DFT results

We ran DFT (PBEsol) on ZrPdSi (Pnma) (+4.5% biaxial strain in the (001) plane) and found that its strain energy is 59.31 meV/atom and its average in-plane normal stress (+ tensile, − compressive) is 12.15 GPa.
We ran DFT (PBEsol) on NpSi2 (C2/c) (+3.6% uniaxial strain along [010], other dimensions held) and found that its ⟨dNN⟩ is 2.519 Å, its minimum first-shell distance around Np is 2.971 Å and its distance from neptunium to the furthest atom in its first coordination sphere is 3.082 Å.
We ran PET-OMat-S (machine-learned potential) on CoPt3 (Cmmm) and found that its lowest zone-centre optic mode frequency (negative when imaginary) is 56.19 cm^-1.
When Ba2SrIn2As4 (C2/m) (+1.6% (001) biaxial strain) is calculated with HSE06 hybrid DFT, the calculated min. direct gap is 0.710 eV, the strain energy is 3.842 meV/atom and the average in-plane normal stress (+ tensile, − compressive) is 1.282 GPa.
When Mn3Au5 (Cmmm) (under 6 GPa) is calculated with PET-OMat-S (machine-learned potential), the cell volume per atom is 16.2 A^3/atom.
We ran r²SCAN+D3(BJ) on C7H12Cl6N6O6 (C2) (at 1 GPa) (remark: without LO-TO splitting) and found that its highest phonon wavenumber at q = 0 (without LO–TO splitting) is 3763 cm^-1.
When C6H3F3 (C2/c) (under 4.5 GPa) is calculated with HSE06+D3(BJ), the calculated min. direct gap is 5.417 eV.
When W6Si3C2N (P2) (+0.5% (001) biaxial strain) is calculated with SCAN, the electronic density of states near the Fermi level (within about 0.4 eV) is 0.431 states/eV per atom.
When Rh21NiPt2 (Immm) is calculated with DFT (PBEsol), the cell volume per atom is 13.5 A^3/atom.
We ran DFT (PBEsol) on NaZn4As3 (R-3m) (+1.6% uniaxial strain along [11-20]) and found that its electronic density of states near the Fermi level (within about 0.2 eV) is 0.061 states/eV per atom, its strain energy is 1.164 meV/atom and its uniaxial stress (tension positive) is 1.235 GPa.
When SnSiO4 (P312) is calculated with DFT (PBEsol), the cell volume per atom is 19.5 A^3/atom.
We ran DFT (PBEsol) on LiSmPd2P2 (P-3m1) and found that its heat of formation is -0.96 eV per atom.
When YbNbO4 (I41/amd) is calculated with DFT (PBEsol), the effective mass of electrons is 0.99 mₑ.
When LaFe2CoC (P4/mmm) is calculated with r2SCAN meta-GGA, the compression modulus is 128 GPa.
When Ga2Se2Te (I41md) (+0.75% (001) biaxial strain) is calculated with GW (G₀W₀@HSE06), the calculated band gap Eg is 3.22 eV.
When B2Al2NP3 (P3m1) is calculated with r2SCAN meta-GGA, the heat of formation is -0.54 eV per atom.
We ran rev-vdW-DF2 on Nb2GaC MAX phase (+2.4% [11-20] uniaxial strain) and found that its calculated band gap Eg is 0.00 eV.
When MgHg2Zn2Se5 (I-4m2) is calculated with HSE06 hybrid DFT, the calculated min. direct gap is 1.352 eV.
When Ba2SrCaS4 (Imma) is calculated with HSE06 hybrid DFT, the calculated band gap Eg is 3.10 eV.
We ran MACE-MPA-0 (machine-learned potential) on rhombohedral BiAlO3 (R3c) and found that its heat of formation is -2.23 eV per atom.
When CAl4F6O (R3m) is calculated with rVV10, the cell volume per atom is 18.6 A^3/atom.
We ran WC on B2 MnPd (Pm-3m) (-1% (111) biaxial strain) (remark: not the ground state) and found that its cell volume per atom is 14.4 A^3/atom. Measurements on unstrained MnPd (Pm-3m) find a volume of 15.63 Å³/atom (diffraction).
When 2H-GaAs (shear strain of +1.8% between the [0001] and [1-100] directions) is calculated with v2-sregTM, the orientationally averaged effective hole mass (harmonic average) is 0.140 mₑ and the median of the energy distribution of optical transitions is 3.900 eV. Measurements on unstrained GaAs (F-43m) find a hole mass of 0.5 m_e (298 K).
We ran ωB97X on O (P42/mnm) and found that its largest local magnetic moment (spin contribution) is 0.838 Bohr magnetons.